{"compound": "SrHfF6", "space_group": "P21/c", "method": "r2SCAN", "average volume per atom [Å³ per atom]": 16.0, "measured": "volume 15.94 Å³/atom (293 K, diffraction)"}
{"compound": "Sr3MgGeN4", "space_group": "Pnna", "method": "r2SCAN", "average volume per atom [Å³ per atom]": 16.4, "measured": "volume 16.37 Å³/atom (diffraction)"}
{"compound": "Ni(NO₃)₂·2H₂O", "space_group": "P2₁/c", "method": "r2SCAN+U+rVV10", "average volume per atom [Å³ per atom]": 9.1}
{"compound": "SrMgNiF₆", "space_group": "P3̄1c", "method": "r2SCAN+U", "average volume per atom [Å³ per atom]": 13.8}
{"compound": "KFe2Mo2O10H3", "space_group": "C2/m", "method": "r2SCAN+U", "average volume per atom [Å³ per atom]": 12.4}
{"compound": "Sb2Se", "space_group": "P-3m1", "method": "r2SCAN+rVV10", "average volume per atom [Å³ per atom]": 29.0}
{"compound": "NaYO₂", "space_group": "C2/c", "method": "r2SCAN", "average volume per atom [Å³ per atom]": 13.6, "measured": "volume 13.62 Å³/atom (diffraction)"}
{"compound": "Sr₂ZnWO₆", "space_group": "Fm3̄m", "method": "r2SCAN", "average volume per atom [Å³ per atom]": 12.5, "measured": "volume 12.59 Å³/atom (diffraction)"}
{"compound": "Rb₃V₅O₁₄", "space_group": "P31m", "method": "r2SCAN", "average volume per atom [Å³ per atom]": 15.8, "measured": "volume 15.76 Å³/atom (296 K, diffraction)"}
{"compound": "La₂SnS₅", "space_group": "Pbam", "method": "r2SCAN", "average volume per atom [Å³ per atom]": 22.8}
{"compound": "SrAg₂GeSeS₃", "space_group": "P1", "method": "r2SCAN", "average volume per atom [Å³ per atom]": 23.4}
{"compound": "BaLu₂O₄", "space_group": "Fd3̄m", "method": "r2SCAN", "average volume per atom [Å³ per atom]": 16.7}
{"compound": "YFeF6", "space_group": "Fm-3m", "method": "r2SCAN+U", "average volume per atom [Å³ per atom]": 17.3}
{"compound": "Pb3(AsO4)2", "space_group": "P21/c", "method": "r2SCAN", "average volume per atom [Å³ per atom]": 15.4, "measured": "volume 15.04 Å³/atom (diffraction)"}
{"compound": "Na3AgS2", "space_group": "Ibam", "method": "r2SCAN", "average volume per atom [Å³ per atom]": 23.0, "measured": "volume 23.06 Å³/atom (diffraction)"}
{"compound": "Rb₃Al₂(PO₄)₃", "space_group": "Cmc2₁", "method": "r2SCAN", "average volume per atom [Å³ per atom]": 16.3}
{"compound": "Ho2O2S", "space_group": "P-3m1", "method": "r2SCAN", "average volume per atom [Å³ per atom]": 16.1}
{"compound": "Cs₂NaAl₃F₁₂", "space_group": "R3̄m", "method": "r2SCAN", "average volume per atom [Å³ per atom]": 14.4, "measured": "volume 14.44 Å³/atom (diffraction)"}
{"compound": "CaPd3Ti4O12", "space_group": "Im-3", "method": "r2SCAN", "average volume per atom [Å³ per atom]": 10.5, "measured": "volume 10.54 Å³/atom (300 K, diffraction)"}
{"compound": "Cu₂CdSiSe₂S₂", "space_group": "C2", "method": "r2SCAN", "average volume per atom [Å³ per atom]": 20.7}
{"compound": "Ga₂SnGeS₆", "space_group": "Fdd2", "method": "r2SCAN+rVV10", "average volume per atom [Å³ per atom]": 23.6, "measured": "volume 23.79 Å³/atom (298 K, diffraction)"}
{"compound": "CsSmO₂", "space_group": "P6₃/mmc", "method": "r2SCAN", "average volume per atom [Å³ per atom]": 19.5, "measured": "volume 19.49 Å³/atom (diffraction)"}
{"compound": "YCuS₂", "space_group": "P2₁2₁2₁", "method": "r2SCAN", "average volume per atom [Å³ per atom]": 20.0, "measured": "YCuS2 (Pnma): volume 21.06 Å³/atom (diffraction)"}
{"compound": "Ge₂Te₂Se", "space_group": "Cmc2₁", "method": "r2SCAN+rVV10", "average volume per atom [Å³ per atom]": 26.1}